orthorhombic AgBF4 (Cmcm), Br(F) (site 1 of 2), 1 in 24 by HSE06 → calculated widest gap near the Fermi level 4.558 eV, calculated gap between filled and empty levels 4.558 eV
orthorhombic Mg2Zn5O7 (Imm2) by WC → calculated widest gap near the Fermi level 1.247 eV, calculated gap between filled and empty levels 1.247 eV
rhombohedral LiLa2FeO6 (R-3), S(O), 16.7% S by r²SCAN (remark: not the ground state) → calculated widest gap near the Fermi level 0.947 eV, calculated gap between filled and empty levels 0.947 eV
monoclinic Ag2HgBr2I2 (P2), Va(Ag)^0 (site 1 of 2), 28-atom cell by PBEsol → calculated widest gap near the Fermi level 1.087 eV, calculated gap between filled and empty levels 0.000 eV
monoclinic InAl2Sb3 (Pm), Sb(In)^0 (site 2 of 2), 48-atom cell by HSE06 (remark: doubtful) → calculated widest gap near the Fermi level 0.568 eV
clinoenstatite-type MgGeO3, B(Ge), 25% B by MS0 → calculated widest gap near the Fermi level 2.416 eV, calculated gap between filled and empty levels 1.345 eV [lab value: undoped MgGeO3 (Pbca): optical gap 5.68 eV (polycrystal, 295 K, diffuse reflectance)]
monoclinic GeSH2 (Cm) by r2SCAN+rVV10 → calculated widest gap near the Fermi level 2.587 eV, calculated gap between filled and empty levels 2.587 eV
Mg2MnCl6, O(Cl) (next to 1 Mg and 2 Mn) in a sheet, 1 in 18 by HISS → calculated widest gap near the Fermi level 3.747 eV, calculated gap between filled and empty levels 1.680 eV, net spin moment of the cell 14 μB, largest spin moment on one atom 4.635 μB
wurtzite ZnO (P6_3mc), Pt(Zn), 1 in 18 by HSE06 → calculated widest gap near the Fermi level 1.661 eV, calculated gap between filled and empty levels 1.661 eV, net spin moment of the cell 2 μB, largest spin moment on one atom 1.319 μB [lab value: undoped ZnO (P63mc): band gap 3.2 eV (bulk)]
rhombohedral KBi2SbO6 (R3), P(Sb), 1 in 4 by HSE06 (remark: doubtful: the cells may differ in a second way, such as a distortion that only some of them made, so their differences needn't come from the stated change) → calculated widest gap near the Fermi level 4.043 eV, calculated gap between filled and empty levels 4.043 eV
orthorhombic In2SnTeO8 (Cmmm), Sb(Sn), 1 in 4 by PBEsol → calculated widest gap near the Fermi level 0.267 eV, calculated gap between filled and empty levels 0.000 eV
monoclinic Sr2LaTaO6 (P2_1/c) by HSE06 → calculated widest gap near the Fermi level 5.342 eV, calculated gap between filled and empty levels 5.342 eV
monoclinic GeGa4Se7 (Pc) by PBEsol → calculated widest gap near the Fermi level 1.656 eV, calculated gap between filled and empty levels 1.656 eV
In3Ga5Se6S2 (P3m1), neutral In vacancy (site 1 of 3), 48-atom cell by r2SCAN+D3(BJ) → calculated widest gap near the Fermi level 0.783 eV, calculated gap between filled and empty levels 0.000 eV
half-Heusler VCoGe by evGW@r2SCAN → calculated widest gap near the Fermi level 0.776 eV, calculated gap between filled and empty levels 0.776 eV
BaIn2O4 (Fd-3m), neutral Ba vacancy, 28-atom cell by HSE06 (remark: doubtful) → calculated widest gap near the Fermi level 1.470 eV [lab value: undoped BaIn2O4 (monoclinic, P21/c): band gap 2.8 eV (powder, diffuse reflectance)]
rhombohedral Ba3W2O9 (R-3c), Re(W), 1 in 4 by PBE0 → calculated widest gap near the Fermi level 2.552 eV, calculated gap between filled and empty levels 2.340 eV, net spin moment of the cell 1 μB
triclinic AgPS4 (P-1), Va(Ag)^0 (site 2 of 2), 36-atom cell by HISS (remark: doubtful) → calculated widest gap near the Fermi level 1.524 eV
RbLiCrO4 (P63) by vdW-DF2 → calculated widest gap near the Fermi level 2.897 eV, calculated gap between filled and empty levels 2.897 eV
rhombohedral Ag3VSSe3 (R3m), Cl(S), 1 in 4 by M08-SO (remark: doubtful) → calculated widest gap near the Fermi level 3.990 eV, calculated gap between filled and empty levels 3.990 eV
orthorhombic Sr3CaS4 (Cmmm), Te(S) (next to 1 Ca and 5 Sr), 1 in 16 by HSE06 → calculated widest gap near the Fermi level 3.188 eV, calculated gap between filled and empty levels 3.188 eV
orthorhombic Pb3CdS4 (Imm2), Va(S)^0 (next to 2 Cd and 3 Pb), 24-atom cell by HSE06 → calculated widest gap near the Fermi level 1.008 eV, calculated gap between filled and empty levels 1.008 eV
InSbSe, Pb(Sb) (site 2 of 2) in a sheet, 1 in 12 by HSE06 → calculated widest gap near the Fermi level 1.126 eV, calculated gap between filled and empty levels 0.619 eV, net spin moment of the cell 1 μB, largest spin moment on one atom 0.126 μB
tetragonal Hg2Zn3S4Se (I-4m2), Zn(Hg)^0, 30-atom cell by HSE06 → calculated widest gap near the Fermi level 1.752 eV, calculated gap between filled and empty levels 1.752 eV